Within r²SCAN+U, Mn$_{2}$CrReO$_{6}$ in R3, No. 146 is found to have a volume of 11 Å³ per atom. Within HSEsol, Na$_{2}$BaAs$_{2}$ in I4/mmm, No. 139 is found to have a volume of 26 Å³ per atom. Within r²SCAN, KCrF$_{3}$ in C2/m, No. 12 is found to have a volume of 14 Å³ per atom. In the lab, it shows a volume of 14.55 Å³/atom (diffraction). LiSb(BO$_{3}$)$_{2}$ in R$\bar{3}$c, No. 167 was studied in r²SCAN, where its volume equals 10 Å³ per atom.